## tetragonal SnPt₆Nb (P4/mmm)
HSE06 hybrid DFT results
B_0: 240 GPa

## CsCl-type RuTi
rSCAN results
cell volume per atom: 14.4 Å3/atom
expt.: volume 14.47 Å³/atom (diffraction)

## B2 RuTa, external pressure of 4.5 GPa
AM05+SOC results
DOS near E_F (about ±0.2 eV): 1.489 states/eV per atom
mean magnitude of the group velocity on the Fermi surface: 3.456 10⁵ m/s

## orthorhombic CrRuAs₂ (Pmc2₁)
SevenNet-0 (machine-learned potential) results
E_form: -0.27 eV per atom

## hexagonal GaAuNb (P-6m2), in the unit cell of ZrAuGa
OFR2 results
DOS near E_F (about ±0.4 eV): 0.799 states/eV per atom

## rhombohedral Ni₃Te₄ (R-3m)
DFT-LDA results
DOS near E_F (about ±0.2 eV): 0.685 states/eV per atom

## tetragonal W₇Ta (P4/mmm)
PET-MAD-S 1.6 (machine-learned potential) results
lowest zone-centre optic mode frequency (negative when imaginary): 119.4 cm⁻¹

## Zr2PdSi2 (C2/m)
SevenNet-0 (machine-learned potential) results
remark: without LO-TO splitting
highest-frequency Γ mode without LO–TO splitting: 418 cm⁻¹

## monoclinic Cd₂Ge₃O₈ (C2/m), -1.2% [100] uniaxial strain
r2SCAN meta-GGA results
E_strain: 1.012 meV/atom
uniaxial normal stress (compression negative): -2.155 GPa

## hexagonal Cu₂NI (P-6m2)
SevenNet-0 (machine-learned potential) results
cell volume per atom: 19.8 Å3/atom

## cubic MoNb (Pm-3m), -1% [110] uniaxial strain
PET-OMAD-S (machine-learned potential) results
cell volume per atom: 16.3 Å3/atom

## trigonal AuPd₂Te₆ (P-31m), (0001)-plane biaxial strain: +1.2%
r²SCAN+rVV10 results
cell volume per atom: 25.1 Å3/atom